DFT results

Zn2SnSiAs4 in #82 | DFT (r2SCAN) | volume per atom 23 Å³/atom
NbSiBi in #129 | MS1 | volume per atom 19 Å³/atom
CaPtCu2 in #160 | DFT-PBEsol | volume per atom 19 Å³/atom
Sc2Te in #139, +1.5% biaxial strain in the (001) plane | hybrid DFT (HSE06) | volume per atom 23 Å³/atom
HfSnS2Se2 in #164 | DFT (LDA) | volume per atom 22 Å³/atom
SnGe2 in #141 | DFT-PBEsol | volume per atom 27 Å³/atom
K2SeSO5 in P1 | MACE-MPA-0 (machine-learned potential) | volume per atom 21 Å³/atom
La2Ni2GeSi in P-6m2 | DFT-PBEsol | volume per atom 20 Å³/atom
MnFeB2 in #44 | DFT-PBEsol | volume per atom 8 Å³/atom
Mg2HfZrAu4 in #123 | PET-MAD-S 1.6 (machine-learned potential) | volume per atom 19 Å³/atom
In3P2As in #25 | GFN1-xTB (tight binding) | volume per atom 27 Å³/atom
IrGe2 in #58 | DFT (r2SCAN) | volume per atom 17 Å³/atom
Fr2BaPbF6 in #146 | r²SCAN+SOC | volume per atom 24 Å³/atom
Pt2Al3 in #166 | DFT (r2SCAN) | volume per atom 15 Å³/atom
Cs3SO4F in #215 | hybrid DFT (HSE06) | volume per atom 24 Å³/atom
In4Al4NAs7 in #160 | MACE-MPA-0+D3(BJ) (machine-learned potential) | volume per atom 24 Å³/atom
Zr4AuCu in #97 | hybrid DFT (HSE06) | volume per atom 20 Å³/atom
YSc2InN4 in #119, -2.4% biaxial strain in the (001) plane | DFT-PBEsol | volume per atom 12 Å³/atom
Zn3SeTe2 in #156 | PET-OMat-S (machine-learned potential) | volume per atom 28 Å³/atom
Cd5SSe3Te in #160 | PBE0+SOC | volume per atom 29 Å³/atom
TaNbInC in #164 | DFT-PBEsol | volume per atom 15 Å³/atom
Sn2PbSi in #187, -1% uniaxial strain along [0001] | DFT (r2SCAN) | volume per atom 32 Å³/atom
Ca2Pt5AuAl4 in #65, +1.5% uniaxial strain along [001] | DFT-PBEsol | volume per atom 18 Å³/atom
2H-elemental silicon, +1% biaxial strain in the (11-20) plane | DFT (r2SCAN) | volume per atom 20 Å³/atom; vs experiment: unstrained Si (Fd-3m): volume 20.02 Å³/atom (diffraction)
TiIrRhIn in #119, -1% biaxial strain in the (001) plane | DFT (r2SCAN) | volume per atom 15 Å³/atom
RbLiBr2 in P4/nmm | BEEF-vdW | volume per atom 33 Å³/atom; vs experiment: RbLiBr2 (Cmcm): volume 31.56 Å³/atom (diffraction)
BaCaO2 in #194 | DFT (LDA) | volume per atom 16 Å³/atom
Heusler HfPd2Sn | DFT-PBEsol | volume per atom 17 Å³/atom
Au6TaNbS8 in #115 | AM05 | volume per atom 25 Å³/atom
Ni2SnSb in #187 | AM05 | volume per atom 17 Å³/atom
Sc2V2O7 in C2/m | hybrid DFT (HSE06) | volume per atom 13 Å³/atom
MoRh2 in P63/mmc | SevenNet-0 (machine-learned potential) | volume per atom 15 Å³/atom